Computed values

the bands' velocities (r²SCAN, with PBEsol's spin-orbit correction) gives HfRe intermetallic (space group Pm-3m) a plasma energy in r2SCAN of 7.41 eV.
In the lab, Ba2NiWO6 (Fm-3m) shows a band gap of 3.2 eV (powder, UV-visible diffuse reflectance). hybrid DFT (HSE06) predicts that double perovskite Ba₂NiWO₆ has a calculated least direct gap of 4.72 eV, a calculated band gap with spin-orbit coupling of 4.58 eV, a density of 7.76 g/cm³ and an energy above competing phases of -23 meV/atom.
Ziman's formula (on r²SCAN's electron-phonon coupling, with PBEsol's spin-orbit correction) gives scandium bismuth sulfide (Sc₄BiS₂) (space group Cmcm) a rise of the phonon-limited resistivity with temperature at 300 K of 0.368 % per K.
hybrid DFT (HSE06) predicts that SrSn3Te4 (space group P4/mmm) has a calculated least direct gap of 0.53 eV.
at 0 K, r²SCAN+rVV10 gives B1 C4 Cu1 N4 (space group P-43m) a largest clamped Pockels coefficient r of 9.93 pm/V, a largest clamped n³r of 55.4 pm/V and a clamped n³r over the permittivity along the field in the best direction of 16.67 pm/V.
DFT (r2SCAN) predicts that the (20-1) surface of InP3O9 (space group Cc) (remark: may be polar) has a surface energy of 1.19 J/m².
DFT (r2SCAN) gives the (110) face of Zr₂Zn intermetallic (space group I4/mmm) a work function of 4.12 eV.
In the lab, Sr4Ta2O9 (cubic) shows a band gap of 4.81 eV (powder). G0W0 with spin-orbit coupling predicts that strontium tantalum oxide (Sr₄Ta₂O₉) (space group P-3c1) has a calculated band gap of 6.32 eV.